PBEsol gives triclinic BaSiTe3 (space group P-1, No. 2) a cell volume per atom of 35 Å^3/atom.

r2SCAN gives hexagonal LaFrO2 (space group P63/mmc, No. 194) a cell volume per atom of 22 Å^3/atom.

N12 gives rhombohedral ZnO (zinc oxide) (space group R3m, No. 160) a cell volume per atom of 12 Å^3/atom. Experiment gives ZnO (P63mc) a volume of 11.80 Å³/atom (diffraction).

PET-OMat-S (machine-learned potential) gives orthorhombic Pb4SnS2Se3 (space group Imm2, No. 44) a cell volume per atom of 28 Å^3/atom.

rVV10 gives Hf2TiSe3S3 (space group P1) (at 1.5 GPa) a cell volume per atom of 22 Å^3/atom.

r2SCAN gives rhombohedral MoTa4 (space group R-3m, No. 166) a cell volume per atom of 17 Å^3/atom.

MACE-MPA-0 (machine-learned potential) gives trigonal Sb3GaN4 (space group P3m1, No. 156) a cell volume per atom of 16 Å^3/atom.

SevenNet-l3i5 (machine-learned potential) gives orthorhombic PbTiZrO2 (space group Cmcm, No. 63) (remark: doubtful: it relaxed to a cell whose proportions differ from the given one's by over 8%) a cell volume per atom of 16 Å^3/atom.

PBEsol predicts that triclinic Sn4Ge2Si3C3 (space group P1, No. 1) (remark: doubtful: it relaxed to a cell whose proportions differ from the given one's by over 8%) has a cell volume per atom of 19 Å^3/atom.

HISS predicts that Pt (platinum) has a cell volume per atom of 15 Å^3/atom. As measured, it has a volume of 15.08 Å³/atom (diffraction).

r2SCAN+rVV10 predicts that monoclinic InYF4 (space group C2/c, No. 15) has a cell volume per atom of 18 Å^3/atom.

r2SCAN+D3(BJ) predicts that tetragonal Sn3Ge2Si (space group I-4m2, No. 119) has a cell volume per atom of 28 Å^3/atom.

LDA gives hexagonal ZnCuAs (space group P63mc, No. 186) (+2.4% equibiaxial strain in (11-20)) a cell volume per atom of 18 Å^3/atom.

HISS gives BaRuPb2O6 (space group R-3) a cell volume per atom of 16 Å^3/atom.

PET-OMat-S (machine-learned potential) predicts that TiSnO4 (space group Cmmm) has a cell volume per atom of 12 Å^3/atom.

LDA predicts that Nb10ReNi (space group I4/mmm) has a cell volume per atom of 16 Å^3/atom.

optB88-vdW predicts that tetragonal ordered LiIn0.5Ga0.5Se2 (space group I-4, No. 82) (under 3 GPa pressure) has a cell volume per atom of 24 Å^3/atom.

r2SCAN predicts that monoclinic K2GeBr4 (space group C2/m, No. 12) has a cell volume per atom of 32 Å^3/atom.

PBEsol gives monoclinic PbSnNb10 (space group C2/m, No. 12) (uniaxial [100] strain of -0.75%) a cell volume per atom of 18 Å^3/atom.

MACE-MPA-0+D3(BJ) (machine-learned potential) gives cubic ordered LiCl0.75Br0.25 (space group Pm-3m, No. 221) a cell volume per atom of 17 Å^3/atom.

PBEsol predicts that orthorhombic CuPdBa2 (space group Amm2, No. 38) has a cell volume per atom of 30 Å^3/atom.

optPBE-vdW predicts that monoclinic InAgMgTe3 (space group Cm, No. 8) has a cell volume per atom of 35 Å^3/atom.

PBEsol gives CuAl3As2S2 (space group P-4m2) a cell volume per atom of 20 Å^3/atom.

LDA predicts that hexagonal AgPdC2 (space group P63/mmc, No. 194) has a cell volume per atom of 12 Å^3/atom.